Calculated properties

compound  space group  theory  remark  result  experimental value
MnMoF6  No. 2  r2SCAN+U  -  computed direct band gap 1.82 eV  -
NdNiO2  P4/mmm  HSE06  4f moments left out  maximum absolute local magnetic moment on Ni (atomic-sphere integration) 1.20 μB  -
VCoSb  No. 216  r2SCAN  -  ΔHf -0.18 eV/atom  -
CuAl5  No. 123  r2SCAN  -  mean Cu Bader volume 17.5 Å3; mean Al Bader volume 14.5 Å3  -
Ru2GeSi  Fm-3m  HSE06  -  computed band gap 0.00 eV  RuSi0.5Ge0.5 (alloy, P213): band gap 0.2 eV (electrical transport)
H3O2  No. 15  r2SCAN+rVV10  -  average QTAIM charge of H 0.65 e; average QTAIM charge of O -0.97 e  -
RhIr5Al6  No. 65  r2SCAN  -  average volume per atom 13.4 A^3/atom  -
Heusler Ru2TaGa  -  r2SCAN  -  distance between the nearest ruthenium and gallium atoms 2.66 Å; distance between the nearest ruthenium and tantalum atoms 2.66 Å  -
Ca2AgF6  No. 136  r2SCAN  -  E above hull 102 meV atom⁻¹; E_coh 4.55 eV/atom; ρ 3.62 g cm⁻³  -
ordered ZnGa1.75Al0.25  No. 164  r2SCAN  -  bare conduction-electron plasma energy Ep 9.30 eV; lowest unscreened intraband plasma energy over electric-field directions 6.54 eV; position of the lowest plasmon resonance 13.57 eV; plasmonic figure of merit −ε′/ε″ at 633 nm 0.88; solar absorptance at zero transmittance 15 %; luminous transmittance of a 10 nm thick film 8 %  -
Rb2AgF3  No. 15  r2SCAN  -  conduction-band effective mass 9° off the bc-plane normal 0.62 m_e; me* along b 0.83 m_e; electron m* at 9° relative to the c axis 0.91 m_e  -
VPd12Ag3  No. 123  r2SCAN  -  V 3d orbital occupancy per atom 3.7; centre of gravity of the occupied V 3d states with respect to the Fermi energy -2.07 eV; Pd 4d orbital occupancy per atom 9.3; centre of gravity of the occupied Pd 4d states with respect to the Fermi energy -2.47 eV; Ag 4d orbital occupancy per atom 9.8; centre of gravity of the occupied Ag 4d states with respect to the Fermi energy -4.23 eV  -
KNa2LiFe2Ti2Si8O24  Cc  HSE06  -  maximum absolute local magnetic moment on Fe (atomic-sphere integration) 3.40 μB  -
Y6Mg5Sb  No. 65  r2SCAN  -  reflectance at a wavelength of 450 nm 53 %; reflectance at a wavelength of 550 nm 55 %; reflectance at a wavelength of 633 nm 58 %; reflectance at a wavelength of 650 nm 59 %  -
VFeRu2  No. 225  r2SCAN  -  elastic shear modulus 125 GPa; Young's modulus (Y) 324 GPa; Poisson's ratio ν 0.29; ρ 9.67 g cm⁻³; hydrostatic bulk modulus 256 GPa; A^U 0.01  -
HfCoGa2  I4mm  r2SCAN  -  hafnium 5d density of states at the Fermi energy per eV per hafnium atom 0.44; cobalt 3d density of states at the Fermi energy per eV per cobalt atom 0.74; gallium 4s density of states at the Fermi energy per eV per gallium atom 0.012; gallium 4p density of states at the Fermi energy per eV per gallium atom 0.18  -
Ba2Rh3AuSn4  P-4m2  r2SCAN  -  ρ 8.66 g cm⁻³  -
Ag3Ga  No. 187  r2SCAN  -  Re(ε) at 633 nm -25; ε2 at 633 nm 9.4  -
Ta5Pd2  I4/mmm  r2SCAN  metallic, and in good metals electrons carry most of the heat  K/G 2.85; longitudinal elastic wave velocity (vl) 4.45 km s⁻¹; shear-wave speed cs 2.18 km s⁻¹; average elastic wave velocity vm 2.45 km s⁻¹; Debye temperature (ΘD) 283 K; minimum phonon thermal conductivity 0.74 W/(m·K)  -
Nb4Co5Bi5  I-4  r2SCAN  -  computed band gap 1.06 eV  -
TaP4S5Cl5  No. 2  r2SCAN+rVV10  -  elastic tensor component C11 21.9 GPa; elastic tensor component C12 8.7 GPa; elastic tensor component C13 6.6 GPa; elastic tensor component C22 21.6 GPa; elastic tensor component C23 9.4 GPa; elastic tensor component C33 23.8 GPa  -
C10H10Cl4MnN2  C2/c  r2SCAN+rVV10  -  mean N Bader volume 12.3 Å3; mean H Bader volume 4.6 Å3; mean Mn Bader volume 11.4 Å3; mean C Bader volume 9.8 Å3; mean Cl Bader volume 30.2 Å3  -
NiRhSi  No. 62  r2SCAN  -  ΔHf -0.72 eV/atom  -
NaTl(SO4)2  No. 12  r2SCAN  -  energy separation ΔE to the next valence band 0.12 eV  -